Simulation summary

We ran DFT-HSE06 on Ca4Mg5V6O24 in I4122 and found that its formation energy is -2.81 eV per atom.

We ran DFT-HSE06 on Mg₁₀Al₃O₄(NH)₂(CN₂)₈F in R3m, no. 160 and found that its theoretical least direct gap is 1.70 eV.

When ordered GeSe₀.₂₅S₀.₇₅ in P1̄, no. 2 is calculated with evGW0 from r2SCAN, the least direct gap by evGW0 is 1.87 eV.

When the (001) surface of Ag2SiO3 in P212121 is calculated with DFT-r2SCAN, the surface energy is 0.73 J/m².

We ran r2SCAN+U on TlAl₇Cr₇GeSb₈O₄₈ in C2, no. 5 and found that its theoretical band gap is 0.59 eV.

We ran DFT-r2SCAN on LaHf₂N₃ in P6₃/mmc, no. 194 and found that its surface energy of the lowest termination of the easiest face is 1.70 J/m² and its work function of the lowest termination of the easiest face is 3.11 eV.

When the (310) surface plane of DyPaO₄ in I4₁/a, no. 88 is calculated with DFT-r2SCAN, the surface energy is 1.43 J/m².

When the (100) surface of IrSbTe in P213 is calculated with r2SCAN+rVV10, the surface energy is 1.31 J/m².

When ScNi in Cmcm, no. 63 is calculated with DFT-r2SCAN, the density is 5.28 g/cm³, the energy above competing phases is 27 meV/atom, the cohesive energy is 4.78 eV/atom and the states at Fermi level is 0.72 per eV per atom.

When Fe₁₁Ti(PO₄)₈ in P1̄, no. 2 is calculated with r2SCAN+U, the density is 3.87 g/cm³ and the energy above competing phases is 21 meV/atom.

We ran DFT-r2SCAN on the (210) surface plane of inverse Heusler Fe₂CoGe and found that its work function is 4.34 eV.

We ran DFT-r2SCAN on In₁₇PaMo₂TcO₃₆ in P1, no. 1 and found that its bulk modulus is 171 GPa.

When the (001) surface plane of CaPd₂Ga₂ in I4/mmm, no. 139 is calculated with DFT-r2SCAN, the work function is 2.71 eV.

When LiCuZn₂Ga₂Si₆S₆ in C2/m, no. 12 is calculated with DFT-HSE06, the theoretical band gap is 1.25 eV.

We ran the study of doping limits (r2SCAN, against HSE06's band edges) on Wadsley–Roth Nb₉O₂₁(PO₄) in I4̄, no. 82 and found that its p-type doping limit above the valence-band top is 1.82 eV and its n-type doping limit below the conduction-band bottom is -0.49 eV.

We ran DFT-r2SCAN on V₂Mo₂O₁₁ in Cc, no. 9 and found that its density is 3.96 g/cm³, its energy above competing phases is 22 meV/atom and its cohesive energy is 5.70 eV/atom.

We ran DFT-r2SCAN on perovskite YGaO₃ in Pnma, no. 62 and found that its formation energy is -3.00 eV per atom.

When Ti₂Os₃Al in P3̄m1, no. 164 is calculated with DFT-r2SCAN, the density is 13.47 g/cm³, the energy above competing phases is -2 meV/atom, the cohesive energy is 6.94 eV/atom and the states at Fermi level is 0.65 per eV per atom.

We ran an optimally tuned hybrid (PBE-based) on thenardite-type cadmium orthosilicate and found that its tuned share of exact exchange at short range is 29.2 % and its spread of the Wannier function that it's tuned on is 0.91 Å².

When Mn15Ni47BeB in Imm2 is calculated with DFT-PBEsol, the theoretical band gap is 0.00 eV.

We ran DFT-PBEsol on the (111) surface plane of VW₄Ge₂Si in I4/mcm, no. 140 and found that its surface energy is 2.46 J/m².

When the (011̄5) surface plane of Ta₂MnCo₃ in R3̄m, no. 166 is calculated with DFT-r2SCAN, the surface energy is 2.67 J/m².

When orthorhombic lanthanum indate in Pnma, no. 62 is calculated with DFT-r2SCAN, the volume is 14.1 Å³ per atom. Measurements on it find a volume of 13.97 Å³/atom (295 K, diffraction).

When Ag at an interstitial site in Mg₂GeTe₄ in I4̄, no. 82 is calculated with r2SCAN+rVV10 (remark: may include the filling of a band), the binding energy of one added Ag atom is -0.56 eV.

When the (011) surface of TaW2Co2NiB3 in P21/c (no spin) is calculated with DFT-r2SCAN, the surface energy is 3.63 J/m².

When Cu₆IrO₈ in Immm, no. 71 is calculated with DFT-r2SCAN, the shear modulus is 35 GPa and the Young's modulus is 95 GPa.

We ran DFT-r2SCAN on La₃ThV₄O₁₂ in Pm, no. 6 and found that its theoretical band gap is 0.13 eV.

When the (21-30) surface of Pt2Ge in P63/mmc is calculated with DFT-r2SCAN (remark: perhaps lowered by a distortion), the surface energy is 1.25 J/m².

We ran G0W0 from r2SCAN on Tm₇P₃S₆ in P3̄1m, no. 162 (against: TiO2) (remark: 4f levels left out) and found that its theoretical band gap by G0W0 is 1.46 eV.

We ran HSEsol on Mg₂CdZn₂Se₅ in Imm2, no. 44 and found that its volume is 24.8 Å³ per atom.

We ran DFT-HSE06 on Na₈GaAl₄HSi₆BO₂₆F in P1, no. 1 and found that its theoretical least direct gap is 4.99 eV and its theoretical band gap with spin-orbit coupling is 4.99 eV.

When Ca₂Y₂O₅ in Cmcm, no. 63 is calculated with PBE0, the formation energy is -3.36 eV per atom.